[DFT-PBE] cubic CuK2SbCl6 in Fm-3m, keeping the K2CuSbBr6 lattice: calculated minimum direct band gap = 1.415 eV
[GW (G0W0 from PBEsol)] orthorhombic SnSiO4 in Cmmm, biaxial ε∥ = -2%, (001) plane: calculated minimum direct band gap = 4.569 eV
[DFT-r2SCAN] cubic cadmium phosphide Cd3P2 in Pn-3m: cell volume per atom = 23.8 A^3/atom; vs expt.: volume = 22.25 Å³/atom (diffraction)
[vdW-DF-cx] beta-Nb2N in P-31m, biaxial ε∥ = +2.4%, (0001) plane: calculated band gap Eg = 0.00 eV; vs expt.: unstrained Nb2N (phase not stated): band gap = 0 eV (a metal, no gap)
[DFT-PBEsol] ScTiN2 in P4/mmm, at 5 GPa: cell volume per atom = 10.0 A^3/atom
[DFT-PBEsol] Ge3Si in P3m1, -0.5% uniaxial strain along [0001]: cell volume per atom = 21.9 A^3/atom
[DFT-r2SCAN] hexagonal yttrium cadmium indium oxide YCd2InO5 in P63/mmc: directional harmonic mean hole mass ⟨1/mh*⟩⁻¹ = 1.755 m_e
[HSE06@PBE] trigonal Zn2SSe in P3m1, biaxial ε∥ = +1%, (0001) plane: calculated band gap Eg = 2.38 eV
[PBE+D3(BJ)] 3R-WS2 in R3m, -0.8% uniaxial strain along [11-20]: a-axis lattice constant = 3.155 angstrom, c-axis length = 18.14 angstrom, D_calc = 7.942 g/cm^3, average nearest-neighbor distance = 2.403 angstrom, minimum first-shell distance around W = 2.403 angstrom, longest W bond length in the first coordination shell = 2.410 angstrom; vs expt.: unstrained WS2 (3R, R3m): a = 3.16, c = 18.45 Å, density = 7.73 g/cm³
[PET-OMat-S (machine-learned potential)] Rb2AuInBr6 in Fm-3m: cell volume per atom = 34.3 A^3/atom
[vdW-DF] orthorhombic indium scandium nitride InScN2 in Pna21, under uniaxial strain of -1.2% in the [100] direction: calculated minimum direct band gap = 2.520 eV
[DFT (LDA)] rhombohedral MoSi7C8 in R3m, under uniaxial strain of +1% in the [0001] direction: DOS within ~0.4 eV of EF = 0.123 states/eV per atom
[DFT-PBEsol] AlRhCo2 in R-3m: D_calc = 8.628 g/cm^3, average nearest-neighbor distance = 2.492 angstrom, a-axis lattice constant = 2.618 angstrom, c-axis length = 24.11 angstrom, avg. NN distance at the Al site (12 neighbors) = 2.544 angstrom
[MACE-MPA-0 (machine-learned potential)] tetragonal Cs2Ge2Cl3I3 in P-4m2: cell volume per atom = 37.5 A^3/atom
[mBJ] monoclinic magnesium cadmium nickel oxide Mg4CdNiO6 in P2/m: net magnetic moment μ = 0.17 Bohr magnetons per atom
[DFT-PBEsol] hexagonal CuLi4AsF3 in P6/mmm: DOS within ~0.2 eV of EF = 0.442 states/eV per atom